Relaxed structures from a DFT study of interstitial C in Y3Al5O12 (Ia-3d)

They can include metastable forms and reference structures, such as a clean host or a free molecule. Learned potentials proposed many of the starting structures, and made any amorphous part.

A periodic cell (Al20CO48Y12, charge +2), relaxed in r2SCAN with forces of up to 0.28 eV/Å left:
81
Lattice="6.0052 6.0052 -6.0052 6.0052 6.0052 6.0052 6.0052 -6.0052 -6.0052" pbc="T T T"
O 11.639 0.631 -10.214
Al 10.496 0.068 -9.009
Al 14.978 3.008 -8.966
O 13.22 2.404 -8.647
O 9.367 1.263 -8.349
Al 12.008 2.999 -7.518
O 8.35 3.649 -7.272
O 7.812 -0.349 -6.625
O 6.648 -4.255 -6.395
O 12.522 4.284 -6.427
O 11.43 1.798 -6.336
Y 14.984 4.528 -6.059
Al 9.01 -1.487 -6.012
Y 8.996 1.503 -5.994
Al 17.95 5.996 -5.958
Al 9.05 4.561 -5.903
O 6.62 1.792 -5.635
O 10.253 -0.348 -5.399
O 7.776 5.652 -5.403
O 13.76 6.397 -5.429
O 8.404 -2.584 -4.767
O 14.329 2.829 -4.779
O 9.608 3.365 -4.797
Y 6.018 -3.004 -4.523
Al 5.965 2.99 -4.494
Y 11.949 3.168 -4.516
O 11.56 5.442 -4.281
O 6.398 -0.609 -4.236
O 12.569 0.615 -4.223
O 8.663 1.204 -3.623
O 15.355 4.909 -3.612
O 9.352 7.224 -3.597
O 4.678 2.4 -3.38
O 7.188 3.58 -3.371
O 13.213 8.421 -3.329
Y 4.556 0.024 -3.152
Al 7.524 0.002 -3.015
Y 10.548 -0.007 -2.991
Al 8.989 2.977 -2.995
Al 15 3.227 -3.042
Y 7.491 5.996 -2.982
Al 10.475 6.001 -2.993
Y 13.48 6.079 -3.039
O 4.799 -2.436 -2.66
O 10.815 2.368 -2.672
O 13.206 3.651 -2.644
O 8.656 -1.196 -2.377
O 9.367 4.761 -2.425
O 6.349 0.637 -1.843
O 5.578 5.379 -1.812
O 11.637 6.58 -1.809
Y 5.988 2.998 -1.503
Al 12.025 2.964 -1.517
Y 11.811 8.896 -1.453
O 8.384 2.635 -1.233
O 3.515 3.312 -1.239
O 9.532 8.59 -1.152
O 4.066 -0.268 -0.76
O 7.758 6.348 -0.702
O 10.211 0.38 -0.62
O 11.421 4.188 -0.389
Al 5.998 0.057 -0.062
Al 5.993 5.985 -0.105
Al 8.987 1.497 -0.038
Y 9.015 4.5 -0.032
Al 12.028 5.972 -0.032
Y 3.005 1.555 0.165
Al 8.896 7.454 0.161
O 5.383 1.806 0.367
O 6.592 4.231 0.37
O 11.331 10.209 0.416
O 10.273 6.362 0.55
O 9.632 2.581 1.174
Al 6.002 3.017 1.517
C 7.849 6.782 1.915
O 8.716 4.653 2.386
O 4.754 3.579 2.64
Al 9.082 2.916 2.909
O 8.244 6.949 3.233
Al 7.864 5.175 3.806
O 6.238 5.265 4.292

A periodic cell (Al20CO48Y12, charge +2), relaxed in r2SCAN with forces of up to 0.15 eV/Å left:
81
Lattice="6.0052 6.0052 -6.0052 6.0052 6.0052 6.0052 6.0052 -6.0052 -6.0052" pbc="T T T"
O 11.61 0.601 -10.264
Al 10.455 -0.029 -9.095
Al 9.027 2.989 -9.019
Al 14.984 3.016 -8.992
O 13.23 2.392 -8.652
O 9.348 1.189 -8.457
Al 12.027 3.025 -7.539
O 8.394 3.402 -7.234
O 7.777 -0.378 -6.644
O 11.297 1.841 -6.47
O 6.615 -4.237 -6.4
O 12.699 4.191 -6.352
Al 11.884 -0.006 -6.232
Al 8.977 -1.473 -5.96
Y 8.951 1.501 -6.028
Al 9.002 4.504 -5.997
Y 15.046 4.563 -6.026
O 6.585 1.787 -5.644
O 10.204 -0.329 -5.416
O 7.802 5.659 -5.433
O 13.801 6.373 -5.383
O 8.398 -2.618 -4.76
O 9.529 3.367 -4.77
Y 11.73 3.225 -4.563
Y 6.014 -3.013 -4.535
O 12.229 0.782 -4.504
Al 5.979 3.006 -4.518
O 6.404 -0.604 -4.246
O 11.623 5.433 -4.2
O 15.322 4.701 -3.655
O 8.641 1.207 -3.617
O 9.368 7.227 -3.541
O 4.73 2.419 -3.409
O 7.191 3.591 -3.373
O 13.224 8.43 -3.378
Y 7.483 5.971 -3.062
Y 4.59 -0.028 -3.028
Al 7.521 0 -3.018
Y 10.486 -0.018 -3.015
Al 8.96 2.976 -2.982
Al 10.489 6.007 -2.965
Y 13.49 6.024 -3.003
Al 3.061 3.012 -2.782
O 4.816 -2.385 -2.671
O 10.777 2.372 -2.659
O 13.237 3.494 -2.708
O 8.65 -1.203 -2.387
O 9.37 4.766 -2.405
O 2.914 1.203 -2.07
O 5.573 5.358 -1.892
O 6.392 0.595 -1.795
O 11.627 6.63 -1.783
Y 6.01 2.985 -1.506
Al 12.009 2.964 -1.53
Y 12.013 8.997 -1.505
O 8.372 2.626 -1.209
O 3.66 3.435 -1.129
O 9.555 8.671 -1.135
O 7.728 6.312 -0.721
O 10.194 0.37 -0.626
O 4.296 -0.462 -0.534
O 11.417 4.2 -0.41
Al 9.005 7.361 -0.166
Al 6.037 0.023 -0.01
Al 11.997 0.021 0
Al 8.991 1.507 0.002
Y 8.984 4.466 -0.004
Al 12.008 5.984 -0.023
Y 3.112 1.517 0.137
O 5.431 1.794 0.381
O 6.551 4.274 0.355
O 11.398 10.239 0.357
O 10.207 6.326 0.555
O 9.604 2.643 1.2
O 8.074 8.018 1.314
Al 6.003 3.042 1.507
C 7.369 7.079 1.963
O 8.688 4.796 2.474
O 4.771 3.607 2.654
Al 7.793 5.941 3.455
O 6.342 5.416 4.214

A periodic cell (Al20CO48Y12, charge -1, atomic moments summing to 0.6 μB), relaxed in r2SCAN with forces of up to 0.58 eV/Å left:
81
Lattice="6.0052 6.0052 -6.0052 6.0052 6.0052 6.0052 6.0052 -6.0052 -6.0052" pbc="T T T"
O 11.633 0.611 -10.249
Al 10.49 -0.01 -9.062
Al 9.055 2.96 -9
O 13.249 2.404 -8.656
O 9.376 1.196 -8.421
Al 12.047 2.994 -7.507
O 8.417 3.338 -7.209
O 7.771 -0.35 -6.627
O 6.609 -4.222 -6.391
O 11.373 1.82 -6.381
O 12.633 4.235 -6.39
Al 11.974 -0.016 -6.152
Al 8.97 -1.504 -6.042
Y 9.006 1.495 -5.977
Al 9 4.498 -6.014
Y 15.016 4.491 -6.004
Al 6.003 5.997 -6
O 6.59 1.781 -5.637
O 10.185 -0.379 -5.467
O 7.802 5.639 -5.401
O 13.801 6.377 -5.411
O 8.394 -2.632 -4.812
O 14.408 2.633 -4.803
O 9.576 3.39 -4.78
Y 6.009 -3.002 -4.521
Al 5.982 2.989 -4.507
Y 11.889 3.164 -4.487
O 6.398 -0.594 -4.224
O 11.628 5.458 -4.215
O 8.659 1.215 -3.617
O 15.364 4.783 -3.635
O 9.378 7.238 -3.628
O 12.347 1.31 -3.528
O 4.771 2.378 -3.387
O 7.202 3.593 -3.385
O 13.229 8.417 -3.383
Y 4.54 -0.015 -3.011
Al 7.539 -0.002 -3.011
Y 10.565 -0.015 -3.008
Al 8.971 3.03 -2.976
Al 14.977 2.972 -3.018
Y 7.51 6.016 -3.031
Al 10.485 6.028 -2.989
Y 13.508 6.007 -2.995
O 4.845 -2.448 -2.643
O 13.219 3.672 -2.622
O 10.659 2.581 -2.529
O 8.654 -1.222 -2.405
O 9.33 4.834 -2.406
O 2.714 1.158 -2.33
O 5.612 5.389 -1.857
O 6.397 0.599 -1.796
O 11.629 6.612 -1.787
Y 5.994 2.964 -1.532
Al 12 3.005 -1.515
Y 12.004 8.994 -1.503
O 8.35 2.627 -1.212
O 3.582 3.368 -1.238
O 9.617 8.639 -1.221
O 7.816 6.388 -0.763
O 4.238 -0.401 -0.596
O 10.228 0.357 -0.622
O 11.422 4.226 -0.347
Al 6.016 0.018 -0.011
Y 3.017 1.497 -0.008
Al 9.011 1.497 -0.032
Y 8.956 4.512 0.027
Al 11.993 5.999 -0.006
Al 8.975 7.497 -0.017
O 6.622 4.132 0.239
O 5.39 1.784 0.356
O 11.382 10.214 0.394
O 10.194 6.365 0.601
O 9.621 2.609 1.193
Al 6.019 3.026 1.474
C 6.602 6.23 1.633
O 8.792 4.704 2.502
O 4.791 3.597 2.616
Al 3.012 3.006 2.988
Al 7.604 5.862 3.149
O 6.401 5.302 4.32
